Q: What does PBE+D3(BJ) give for orthorhombic AlB₃N₄ [Imm2] (at 3 GPa)?
A: The atomic volume is 9.5 A^3/atom.

Q: What does LAK give for Ti3VO8 [P-4m2] (at 5 GPa)?
A: The density of states within about 0.4 eV of the Fermi energy is 0.219 states/eV per atom, the spin polarisation in the vicinity of the Fermi level is 99.19 % and the largest atomic spin magnetic moment is 1.039 μB.

Q: What does GGA-PBE give for trigonal AuCuSnBi [P3m1] (+1% biaxial strain parallel to (112̄0))?
A: The out-of-plane strain normal to (112̄0) is -1.201 %.

Task: estimate the PW91 result for trigonal HfZrTiN₃ [P3m1] (+1.5% biaxial strain in (0001), no Poisson relaxation).
Answer: density of states within about 0.2 eV of the Fermi energy 0.369 states/eV per atom

Q: What does EAM (force field) give for trigonal platinum dialuminide [P3̄m1] (remark: doubtful: it relaxed to a cell whose proportions differ from the given one's by over 8%)?
A: The lowest zone-center optical phonon frequency (negative if imaginary) is 97.23 1/cm.

Task: estimate the GGA-PBE result for BaSrPt2As2 [P-3m1].
Answer: atomic volume 25.7 A^3/atom

Q: What does GGA-PBE give for rock-salt NaBr [Fm-3m]?
A: The atomic volume is 27.5 A^3/atom.
As measured, it has a volume of 26.64 Å³/atom (diffraction).

Q: What does GGA-PBE give for orthorhombic Fe₂PtPd₃Ni₆ [Pmm2]?
A: The magnetic moment is 0.93 μ_B/atom.

Q: What does MACE-MPA-0 (machine-learned potential) give for tetragonal CoCuZnAl [P4mm] (at 8 GPa)?
A: The atomic volume is 11.7 A^3/atom.

Q: What does MACE-MPA-0 (machine-learned potential) give for cubic TiMoCo₄ [F4̄3m]?
A: The arithmetic mean of the Voigt and Reuss shear moduli is 61.42 GPa, the Young's modulus (Voigt–Reuss–Hill average) is 164.9 GPa, the elastic stiffness constant C11 is 243.3 GPa, the elastic stiffness constant C12 is 140.4 GPa and the elastic stiffness constant C44 is 69.16 GPa.

Q: What does WC give for tetragonal PbZnSTe [P4/mmm] (at 1.5 GPa)?
A: The density of states within about 0.2 eV of the Fermi energy is 0.355 states/eV per atom and the average Fermi velocity is 5.532 10⁵ m/s.

Task: estimate the PBE+D3(BJ) result for trigonal ordered ReSe₀.₅Te₁.₅ [P3m1].
Answer: ΔH_f 0.15 eV per atom

Q: What does GGA-PBEsol give for orthorhombic Sr₂ZrTiO₆ [Amm2] (at 2 GPa)?
A: The atomic volume is 13.0 A^3/atom.

Task: estimate the HSE06@PBE result for trigonal Al₃AsSb₂ [P3m1] (strained +1.5% in shear between [0001] and [11̄00]).
Answer: theoretical band-gap energy 1.05 eV

Task: estimate the PET-MAD-S 1.6 (machine-learned potential) result for orthorhombic Sn₂GePb [Pmm2].
Answer: arithmetic mean of the Voigt and Reuss shear moduli 17.79 GPa and Young's modulus (Voigt–Reuss–Hill average) 46.71 GPa

Q: What does MACE-MPA-0 (machine-learned potential) give for tetragonal SrCaRu₂O₆ [P4/mmm]?
A: The arithmetic mean of the Voigt and Reuss shear moduli is 48.41 GPa, the Young's modulus (Voigt–Reuss–Hill average) is 132.8 GPa, the elastic stiffness constant C11 is 229.0 GPa, the elastic stiffness constant C12 is 146.0 GPa, the elastic stiffness constant C13 is 138.8 GPa and the elastic stiffness constant C33 is 241.5 GPa.

Q: What does PBE+U give for Cu6FeO4 [P42/nmc]?
A: The atomic volume is 12.4 A^3/atom.

Task: estimate the PBE+U result for tetragonal MgV₂F₈ [I4/mmm].
Answer: atomic volume 11.1 A^3/atom

Task: estimate the DFT-LDA result for PbZnSe2 [R-3m].
Answer: K_0 72 GPa

Task: estimate the GLLB-SC result for trigonal BaSr₂MgGe₂O₈ [P3̄m1] (-4.5% biaxial strain parallel to (0001)).
Answer: effective mass of electrons 0.47 m0

Q: What does PET-OMAD-S+D3(BJ) (machine-learned potential) give for PbF2 [P42/mnm] (at 2.5 GPa)?
A: The lowest zone-center optical phonon frequency (negative if imaginary) is -83.57 1/cm.

Task: estimate the GGA-PBE result for rhombohedral Bi₂RuFeO₆ [R3] (-4.5% biaxial strain in (0001), no Poisson relaxation).
Answer: largest atomic spin magnetic moment 3.569 μB, strain energy 64.34 meV per atom and half-trace of the in-plane stress tensor (compression negative) -19.43 GPa

Q: What does r²SCAN give for Mn2InGaO5 [P63/mmc]?
A: The largest atomic spin magnetic moment is 4.490 μB.

Q: What does EAM (force field) give for tetragonal Fe₃Co₂Pt₇ [P4̄m2]?
A: The atomic volume is 13.2 A^3/atom.

Q: What does PET-OMAD-S+D3(BJ) (machine-learned potential) give for Ag2AlGaS4 [I-4]?
A: The lowest zone-center optical phonon frequency (negative if imaginary) is 26.97 1/cm.

Q: What does SevenNet-0 (machine-learned potential) give for orthorhombic Ni₃Ir [Pmm2] (remark: without LO-TO splitting)?
A: The top zone-centre optical mode is 264 1/cm.

Q: What does GGA-PBEsol give for trigonal ZnCd₃S₂Se₂ [P3m1]?
A: The density is 5.181 g/cc, the average nearest-neighbor distance ⟨d_NN⟩ is 2.489 Å, the lattice parameter a is 4.128 Å, the unit cell dimension c is 13.57 Å and the mean distance d_avg of the 4 nearest atoms from the Zn site is 2.454 Å.

Q: What does GGA-PBEsol give for a sheet of NbSe2 (-1.2% biaxial strain in its plane) (remark: without LO-TO splitting)?
A: The top zone-centre optical mode is 298 1/cm.

Task: estimate the MACE-MPA-0 (machine-learned potential) result for rhombohedral TaNb₂MoC₃ [R3m].
Answer: arithmetic mean of the Voigt and Reuss shear moduli 91.96 GPa, Young's modulus (Voigt–Reuss–Hill average) 248.8 GPa, elastic stiffness constant C11 485.1 GPa, elastic stiffness constant C12 186.0 GPa, elastic stiffness constant C13 196.5 GPa and elastic stiffness constant C33 410.0 GPa

Task: estimate the rev-vdW-DF2 result for trigonal GeInSb₃Te₇ [P3m1].
Answer: density of states within about 0.4 eV of the Fermi energy 0.207 states/eV per atom

Task: estimate the GGA-PBEsol result for monoclinic Ga₂GeSiO₇ [Cm] (remark: doubtful).
Answer: directionally averaged hole effective mass (harmonic mean) 2.485 m0

Task: estimate the GGA-PBE result for MgCdZn2O4 [Pm] (+0.8% biaxial strain in the (001) plane).
Answer: effective mass of electrons 0.17 m0